{"formula": "monoclinic Mg6S5", "sg": "C2/m", "xc": "PET-MAD-S 1.6+D3(BJ) (machine-learned potential)", "mean atomic volume [Å³/atom]": 18.2}
{"formula": "cubic CaMnCr4Se8", "sg": "F-43m", "case": "under uniaxial strain of +0.5% in the [111] direction", "xc": "HSE06 hybrid DFT", "mean atomic volume [Å³/atom]": 23.1}
{"formula": "monoclinic HgNO2", "sg": "P21/c", "case": "under 6 GPa pressure", "xc": "r²SCAN+D4", "mean atomic volume [Å³/atom]": 13.0}
{"formula": "trigonal In2Al2N3P", "sg": "P3m1", "xc": "rMS-RPBEl", "mean atomic volume [Å³/atom]": 15.1}
{"formula": "Mg2WO5", "sg": "Cmcm", "xc": "r²SCAN+D3(BJ)-ATM", "mean atomic volume [Å³/atom]": 11.9}
{"formula": "rhombohedral Li2NbSbO6", "sg": "R-3", "xc": "r2SCAN meta-GGA", "mean atomic volume [Å³/atom]": 10.5}
{"formula": "cubic Sr2ZrAlO6", "sg": "Fm-3m", "xc": "MACE-MPA-0 (machine-learned potential)", "mean atomic volume [Å³/atom]": 12.9}
{"formula": "hexagonal RbSrCO3F", "sg": "P-6m2", "case": "under biaxial strain of +2% in the (10-10) plane", "xc": "DFT-LDA", "mean atomic volume [Å³/atom]": 15.9, "experimental value": "unstrained RbSrCO3F (P-6m2): volume 16.65 Å³/atom (293 K, diffraction)"}
{"formula": "tetragonal Ca3SnSe4", "sg": "P4/mmm", "case": "under 2 GPa pressure", "xc": "vdW-DF3-opt1", "mean atomic volume [Å³/atom]": 25.0}
{"formula": "tetragonal Sc2Zr2CoNiZn2", "sg": "I4mm", "case": "under 8 GPa pressure", "xc": "MS-B86bl", "mean atomic volume [Å³/atom]": 16.1}
{"formula": "tetragonal Cu2CrS4", "sg": "I-42m", "case": "under 2 GPa pressure", "xc": "r²SCAN+rVV10", "mean atomic volume [Å³/atom]": 18.3}
{"formula": "CrCu2Pd", "sg": "P4/mmm", "xc": "HSE12", "mean atomic volume [Å³/atom]": 13.9}